DFT results

Calculations on ordered Cd₀.₅Zn₀.₅S₀.₅Se₀.₅ (P3m1, No. 156) (-3% biaxial strain in the (0001) plane, other dimensions held) with HSE06@PBE yield a computed minimum direct band gap of 1.309 eV. In experiments on Cd0.5Zn0.5S0.5Se0.5 (wurtzite, P63mc), the band gap is 2.43 eV (film, 300 K, optical transmission).
With HSE06@PBE, we obtain for B12GeC2 (Cm) (-1.2% uniaxial strain along [001]) a computed minimum direct band gap of 3.517 eV.
With PBE0, we obtain for Ge₃N₄ (P31c, No. 159) (+3% biaxial strain in the (0001) plane) a computed minimum direct band gap of 3.890 eV.
Calculations on CuSbOSe (R3m, No. 160) with PBE0 yield a computed minimum direct band gap of 2.558 eV.
With HSE06 hybrid DFT, we obtain for Pb₃ZrTi₂O₉ (Pmm2, No. 25) a computed minimum direct band gap of 3.600 eV.
With GGA-PBE, we obtain for SrPbPI (Pmm2) (on the lattice of BaPbPI) (remark: doubtful: the gap is so narrow that the bands may be crossed or inverted) a computed minimum direct band gap of 0.981 eV.
With HSE06@PBE, we obtain for ordered InGa₀.₅Al₁.₅PN₂ (P1, No. 1) (+1.2% biaxial strain in the (001) plane) a computed minimum direct band gap of 2.186 eV.
Calculations on ordered Na₀.₅Li₀.₅Ta₀.₅Nb₀.₅O₃ (R3, No. 146) (+1% uniaxial strain along [1-100], other dimensions held) with PBE0@PBE yield a computed minimum direct band gap of 5.759 eV.
Calculations on hexagonal InN (+2% biaxial strain in the (0001) plane) with PBE0 (remark: doubtful: the step to a band edge, which was taken from another method's bands, may not hold here) yield a computed minimum direct band gap of 1.285 eV. As measured, unstrained InN (wurtzite, P63mc) has a band gap of 0.7 eV (298 K, approximate).
With HSEsol, we obtain for ZrSiC₂ (P6₃mc, No. 186) (+2.4% biaxial strain in the (0001) plane) a computed minimum direct band gap of 1.677 eV.
With GGA-PBE, we obtain for InSbNAs (R3m) a computed minimum direct band gap of 0.280 eV.
Calculations on BeCl₂ (P3̄m1, No. 164) (+1.6% uniaxial strain along [1-100]) with PBEsol+D3 yield a computed minimum direct band gap of 6.141 eV.
With GW (G0W0 from PBE), we obtain for zinc-blende GaP (F-43m) a computed minimum direct band gap of 3.018 eV. Experiment gives it a smallest direct gap of 2.78 eV (298 K, at zone centre).
Calculations on wurtzite GaN (P6₃mc, No. 186) (+1% uniaxial strain along [11-20]) with GW (G0W0 from PBE) yield a computed minimum direct band gap of 2.980 eV. Measurements on unstrained GaN (P63mc) find a band gap of 3.3 eV (0 K, direct).
With HSE06 hybrid DFT, we obtain for SrPbPBr (Pmm2, No. 25) (on the lattice of BaPbPBr) a computed minimum direct band gap of 1.696 eV.
With PBE0, we obtain for Ta₂NbPO₁₀ (Pmm2, No. 25) a computed minimum direct band gap of 3.080 eV.
Calculations on Cu2CdSiTe4 (I-42m) (at 4 GPa) with GGA-PBEsol yield a computed minimum direct band gap of 0.576 eV.
Calculations on KTlBr₂ (P3̄m1, No. 164) with PW91 yield a computed minimum direct band gap of 3.192 eV.
With PBE0, we obtain for Hf₂TiO₆ (Immm, No. 71) a computed minimum direct band gap of 4.032 eV.
Calculations on ordered Sc₀.₅In₀.₅N (R3̄m, No. 166) (-2.25% uniaxial strain along [0001]) with GGA-PBE yield a computed minimum direct band gap of 2.649 eV.
With PBE+D3, we obtain for Si₆GeC₅ (P31m, No. 157) (+3% uniaxial strain along [11-20]) a computed minimum direct band gap of 1.659 eV.
With LAK, we obtain for ordered K₁.₅Na₀.₅CrO₄ (P3̄m1, No. 164) (+2% biaxial strain in the (10-10) plane) a computed minimum direct band gap of 3.242 eV.
Calculations on ordered Cd₀.₂Zn₀.₈Te (I4̄m2, No. 119) (+1% uniaxial strain along [001], other dimensions held) with GGA-PBE yield a computed minimum direct band gap of 1.203 eV.
Calculations on wurtzite MgTe (P6₃mc, No. 186) (-4.5% biaxial strain in the (0001) plane) with HSE06@PBE yield a computed minimum direct band gap of 3.118 eV. Experiment gives unstrained MgTe (β, wurtzite, P63mc) a band gap of 3.49 eV (direct).
Calculations on a two-dimensional crystal of ordered MoS₀.₅Se₁.₅ (+2% uniaxial strain in its plane, at right angles to a shortest lattice vector) with GGA-PBE yield a computed minimum direct band gap of 1.388 eV.
Calculations on SrO₂ (I4/mmm, No. 139) with HSE06@PBE yield a computed minimum direct band gap of 4.825 eV.
With HSE06@PBE, we obtain for ordered Mg₀.₅Zn₀.₅Se (Pmn2₁, No. 31) a computed minimum direct band gap of 2.901 eV.
With GW (G0W0 from PBE), we obtain for wurtzite GaAs (P63mc) (+1.2% uniaxial strain along [0001]) a computed minimum direct band gap of 0.841 eV. Experiment gives unstrained GaAs (cubic, F-43m) a band gap of 1.4 eV (298 K).
With HSE06@PBE, we obtain for Ta₂O₅ (Cmmm, No. 65) a computed minimum direct band gap of 4.561 eV. In the lab, Ta2O5 (Amm2) shows a band gap of 4.0 eV (powder, diffuse reflectance).
With optB88-vdW, we obtain for ordered InP₀.₇₅As₀.₂₅ (Amm2, No. 38) (remark: doubtful: the gap is so narrow that the bands may be crossed or inverted) a computed minimum direct band gap of 0.020 eV.
With r2SCAN meta-GGA, we obtain for In₂GeSiO₇ (Cm, No. 8) a computed minimum direct band gap of 3.194 eV.
Calculations on Sc2GaN3 (Immm) (at 5 GPa) with DFT-LDA yield a computed minimum direct band gap of 1.619 eV.